Simulation summary

We ran DFT (r2SCAN) on a (10-10)-oriented surface of LuBi3O6 in R-3 (remark: perhaps lowered by a distortion) and found that its surface energy is 0.39 J/m².
When Ti4GaC2 in R-3m is calculated with DFT (r2SCAN), the net moment is 0.00 μB per atom.
We ran r²SCAN+rVV10 on Tl4SrTeSe2 in I4/mcm and found that its energy of formation is -0.85 eV per atom.
We ran DFT (r2SCAN) on a (105)-oriented surface of Co5Al4Si in P4/mmm and found that its work function is 4.86 eV.
When a (01-11)-oriented surface of TiNbTc in P3m1 is calculated with DFT (r2SCAN), the surface energy is 2.42 J/m².
We ran r²SCAN+rVV10 on (H3O)8HgSn3Cl24·32H2O in P-1 and found that its density is 2.07 g/cm³, its energy above competing phases is 7 meV/atom and its cohesive energy is 3.38 eV/atom.
When a (121)-oriented surface of Ba3PbO in Imma is calculated with DFT (r2SCAN), the adsorption energy of whole NH3 in r2SCAN is -0.51 eV.
When BaSr2La2YTe6 in P-3m1 is calculated with r²SCAN+rVV10, the volume is 35.1 Å³ per atom.
We ran DFT (r2SCAN) on SrNb2O4 in Pbcm and found that its shear modulus is 80 GPa and its Young's modulus is 207 GPa.
We ran r²SCAN+rVV10 on a (001)-oriented surface of Ac2O2Te in I4/mmm (differently terminated) (remark: may be polar) and found that its surface energy is 1.70 J/m².
When YPt6O8 in Pm-3 (slab: large) is calculated with DFT (r2SCAN) (remark: −1.19 eV and −1.10 eV on other faces), the adsorption energy of H by r2SCAN is -1.95 eV.
When Na2Mg5HfTa4Ru4 in I4mm is calculated with DFT (r2SCAN), the net moment is 0.00 μB per atom.
We ran Boltzmann equation in PET-MAD, on a structure that the potential relaxed and DFT didn't on hafnium(IV) telluride (HfTe2) in P-3c1 (temperature: 300) (remark: without scattering by electrons; metallic, and in good metals electrons carry most of the heat; the lattice part leaves out scattering by electrons, so may be too high) and found that its lattice thermal conductivity along b at 300 K by the Boltzmann equation in a learned potential is 4.56 W/(m K) and its lattice thermal conductivity along c at 300 K by the Boltzmann equation in a learned potential is 0.60 W/(m K).
We ran DFT (r2SCAN) on GdGeBO5 in P21/c and found that its volume is 11.5 Å³ per atom.
When PtCuAs4 in P21/c is calculated with DFT (r2SCAN), the energy of formation is -0.22 eV per atom.
When TaNb2C2 in R-3m is calculated with DFT (r2SCAN), the volume is 12.9 Å³ per atom.
We ran hybrid DFT (HSE06) on Cu7Mn4InGe4Se16 in P1 and found that its density is 5.11 g/cm³ and its energy above competing phases is 63 meV/atom.
When a (112)-oriented surface of CoCuAl2 in Cmme (spin-paired calculation) is calculated with DFT (r2SCAN), the surface energy is 1.99 J/m².
When beryllium sulphide (BeS) in Pc is calculated with DFT (r2SCAN), the net moment is 0.00 μB per atom.
We ran r²SCAN+rVV10 on NaTaTe2 in P63/mmc (elements: metals) and found that its energy of the cheapest swap of two unlike atoms is 4.73 eV.
We ran r²SCAN+rVV10 on LiAsTeO6 in P312 and found that its shear modulus is 45 GPa and its Young's modulus is 116 GPa.
When Ir2Sn3Ge in R3m is calculated with DFT (r2SCAN), the energy of formation is -0.24 eV per atom.
We ran DFT (r2SCAN) on SnV2CS2 in P-3m1 and found that its bulk modulus is 110 GPa.
When PbTa2N2Cl6 in C2/m is calculated with r²SCAN+rVV10, the bulk modulus is 31 GPa.
When CrB-type ZrNi is calculated with DFT (r2SCAN), the energy of formation is -0.46 eV per atom. Measurements on it find a formation enthalpy of -97.1 kJ/mol, or -0.503 eV/atom (powder, calorimetry).
We ran r²SCAN+rVV10 on CaY2HfTe6 in P-31m and found that its net moment is 0.00 μB per atom.
We ran DFT (r2SCAN) on NaTi2SnB3 in P-3m1 and found that its energy of formation is -0.73 eV per atom.
We ran GW (G₀W₀@r²SCAN) on K6PdPt(HSO3)2(SO3)2Cl4 in P1 (start: r²SCAN) and found that its theoretical band gap is 5.11 eV.
When HfGaAlGe in I-4m2 is calculated with DFT (r2SCAN), the shear modulus is 57 GPa and the Young's modulus is 146 GPa.
We ran DFT (PBEsol) on Co21Si2C6 in Fm-3m and found that its net moment is 0.55 μB per atom.
When a (0001)-oriented surface of Cr9Si2O15(CH3)2(BO3) in P-1 is calculated with r²SCAN+U+rVV10, the ionization potential is 6.07 eV.
We ran hybrid DFT (HSE06) on ordered RbTe0.5Se1.5 in P213 and found that its theoretical least direct gap is 2.31 eV.